Within r²SCAN, Fe<sub>2</sub>Ni<sub>2</sub>SiP (P2<sub>1</sub>/m, #11) (spin-restricted) is found to have a calculated energy gap of 0.00 eV.

Within r2SCAN+rVV10, monoclinic K2TeBr6 (P21/c) is found to have a calculated energy gap of 2.33 eV. Experimentally, it has an optical gap of 2.17 eV (optical).

Tl<sub>5</sub>Se<sub>2</sub>Br (I4/mcm, #140) was studied in HSE, where its calculated energy gap equals 0.52 eV.

AgAuS (Fddd, #70) was studied in HSE, where its calculated energy gap equals 0.78 eV.

Within HSE, MgZn<sub>2</sub>P<sub>2</sub> (P-3m1, #164) is found to have a calculated energy gap of 1.24 eV.

half-Heusler LiZnAs (F-43m) was studied in HSE, where its calculated energy gap equals 1.52 eV. As measured, LiZnAs (F-43m) has a band gap of 1.51 eV (300 K, optical absorption edge).

Cr3O7 (Immm) was studied in r2SCAN+U, where its calculated energy gap equals 0.00 eV.

Within DD-r2SCANH with spin-orbit coupling, TiGe<sub>2</sub>O<sub>6</sub> (P4<sub>2</sub>/mnm, #136) is found to have a calculated energy gap of 3.89 eV.

Fe12CuN4 (Im-3) was studied in r²SCAN, where its calculated energy gap equals 0.00 eV.

wolframite InTaO4 (P2/c) was studied in DD-r2SCANH with spin-orbit coupling, where its calculated energy gap equals 6.27 eV.

Within HSE, LaAcMo<sub>2</sub>N<sub>6</sub> (R3, #146) is found to have a calculated energy gap of 1.95 eV.

strontium tellurite (P2<sub>1</sub>3, #198) was studied in HSE, where its calculated energy gap equals 5.22 eV.

LiCrTe<sub>2</sub> (P-3m1, #164) was studied in HSE, where its calculated energy gap equals 0.79 eV.

Within HSE06+D3, Li<sub>4</sub>NbSe<sub>2</sub>Cl<sub>3</sub> (P-6m2, #187) is found to have a calculated energy gap of 1.82 eV.

phosphorus trichloride (Pnma, #62) was studied in HSE, where its calculated energy gap equals 4.99 eV.

Within GGA-PBE, Fe<sub>2</sub>Zn (Fd-3m, #227) is found to have a calculated energy gap of 0.00 eV.

NaLiGa<sub>2</sub>S<sub>4</sub> (I-4, #82) was studied in HSEsol, where its calculated energy gap equals 4.02 eV.

KNp2O6 (P4/mmm) was studied in r²SCAN, where its calculated energy gap equals 0.00 eV.

Within HSE, La<sub>2</sub>AlO<sub>3</sub>N (I4mm, #107) is found to have a calculated energy gap of 2.22 eV.

Within r²SCAN, Ba<sub>3</sub>Ag<sub>2</sub>AuBi<sub>3</sub> (P6<sub>3</sub>/mmc, #194) is found to have a calculated energy gap of 0.00 eV.

Within HSE, Cs<sub>2</sub>TlScF<sub>6</sub> (P2<sub>1</sub>/c, #14) is found to have a calculated energy gap of 6.37 eV.

Within evGW0, teepleite (Na<sub>2</sub>[B(OH)<sub>4</sub>]Cl) is found to have a calculated energy gap of 9.26 eV.

Within r2SCAN+rVV10, thorium nitride iodide (Pmmn, #59) is found to have a calculated energy gap of 3.04 eV.

Within HSE, monoclinic YKCs2Br6 (P2_1/c, monoclinic) is found to have a calculated energy gap of 5.36 eV.